| formula | space group | functional | compression modulus [GPa] | measured |
|---|---|---|---|---|
| Ni3InSnS2 | P2/m | r2SCAN | 84 | - |
| NiO$_5$Ti$_2$ | Cmcm, no. 63 | r2SCAN+U | 185 | - |
| Ca$_3$Sc$_2$Sn$_3$ | P6$_3$/mcm, no. 193 | r2SCAN | 49 | - |
| Hf$_4$Lu$_2$S$_{12}$Sr | C2/m, no. 12 | r2SCAN+rVV10 | 40 | - |
| B2 ZnZr | - | r2SCAN | 115 | - |
| CuO$_2$Tm | Pnnm, no. 58 | r2SCAN | 125 | - |
| PbSn4O10 | P42/mnm | r2SCAN+rVV10 | 199 | - |
| I$_2$Si | P6$_3$/m, no. 176 | r2SCAN+rVV10 | 7 | - |
| KLi3TiO4 | P-1 | r2SCAN+rVV10 | 70 | - |
| C$_6$Nb$_7$ | C2/m, no. 12 | r2SCAN | 258 | - |
| Hf3C2N | P-3m1 | r2SCAN | 256 | - |
| melanothallite (Cl$_2$Cu$_2$O) | - | r2SCAN | 41 | - |
| AgAl$_{17}$O$_{32}$Zn$_6$ | P-4m2, no. 115 | r2SCAN | 208 | - |
| CuZn4S4Cl | P213 | r2SCAN+rVV10 | 69 | - |
| KHf4Nb2N9 | C2 | r2SCAN | 79 | - |
| ZnIn2Se4 | Fd-3m | r2SCAN | 64 | - |
| Mg$_6$N$_9$NbSb$_2$ | C2/m, no. 12 | r2SCAN+rVV10 | 178 | - |
| Y7Ga16Sb | Cm | r2SCAN | 71 | - |
| IIn$_{16}$MnSb$_{31}$Sn$_8$Zn$_7$ | P1, no. 1 | r2SCAN+rVV10 | 45 | - |
| C$_4$Hf$_2$Sc$_3$Ti | C2/m, no. 12 | r2SCAN | 125 | - |
| beta-Mn-type Al$_2$CMo$_3$ | - | PBEsol | 235 | bulk modulus = 221.5 GPa (293 K, synchrotron powder XRD in a diamond anvil cell) |
| PdTi9O20 | I-4 | r2SCAN+U | 190 | - |
| Dy$_2$GaRu$_2$Si$_3$ | P2$_1$/m, no. 11 | r2SCAN | 129 | - |
| N$_3$ScTi$_2$ | I4/mmm, no. 139 | r2SCAN | 261 | - |